Computed values

Nb$_{2}$MgO$_{4}$ (space group R3m) / r2SCAN+rVV10 / formation energy -2.5 eV per atom
MoN (space group P-6m2) / r²SCAN / atomic volume 10 Å³ per atom [experiment: MoN (P63mc): volume = 10.01 Å³/atom (diffraction)]
Cd$_{17}$Ge$_{2}$Te$_{17}$ (space group Pmm2), gap: HSE06, wavelength: 589, thickness: 500 / r2SCAN with spin-orbit coupling, by independent particles and with the shift to HSE06's gap (remark: rough) / optical absorption coefficient at 589 nm including spin-orbit coupling 6.94 per μm
pyrite FeS$_{2}$ / r²SCAN / calculated density 5.05 g/cm^3 / signed distance to the hull of all other phases (positive above) 11 meV/atom / cohesive energy (E$_{coh}$) 4.03 eV per atom [experiment: density = 4.9 g/cm³ (pyrite, natural mineral), cohesive energy = 3.9802 eV per atom (standard enthalpy of atomisation at 298 K)]
Zn3Sn2Te5 (space group Cm) / r2SCAN+rVV10 / formation energy -0.3 eV per atom
NdNOF$_{4}$ (space group P2$_{1}$/m) / r2SCANh / atomic volume 14 Å³ per atom
PdK$_{2}$P$_{2}$ (space group Cmcm) / r2SCAN+rVV10 / modulus of rigidity 15 GPa / Young's modulus 38 GPa
CdYLa$_{6}$ (space group R32) / r²SCAN / formation energy -0.1 eV per atom
AcGaO3 (space group R-3c) / r2SCANh / calculated lowest direct bandgap 4.96 eV / calculated E$_{g}$^SOC 4.82 eV / calculated density 9.37 g/cm^3 / signed distance to the hull of all other phases (positive above) -50 meV/atom
AlKSi$_{7}$P$_{2}$ (space group P2$_{1}$/m), temperature: 300, mass of: Al, mass: 69.7 / Boltzmann equation in PET-MAD, on a structure that the potential relaxed and DFT didn't, with Al's mass set to 69.7 / coherence fraction κ$_{C}$/κ$_{L}$ at 300 K (MLIP, BTE, one element's mass changed) 2.18 % / four-phonon scattering fraction for heat-carrying phonons at 300 K (BTE, MLIP, one element's mass changed) 9.3 % / Λ$_{50}$ at 300 K (phonon BTE, MLIP, mass of one element changed) 37.1 nm / κ$_{L}$ along a at 300 K (MLIP + BTE, one element's mass changed) 12.24 W/m-K / κ$_{L}$ along b at 300 K (BTE, MLIP, one element's mass modified) 16.74 W/m-K / c-axis κ$_{L}$ at 300 K (MLIP, phonon BTE, one element's mass modified) 4.50 W/m-K
Ni$_{2}$BaP$_{4}$ (space group Immm) / r²SCAN / calculated energy band gap 0.0 eV
LiTaIrIn (space group F-43m) / r²SCAN / total magnetic moment per atom 0.0 μB per atom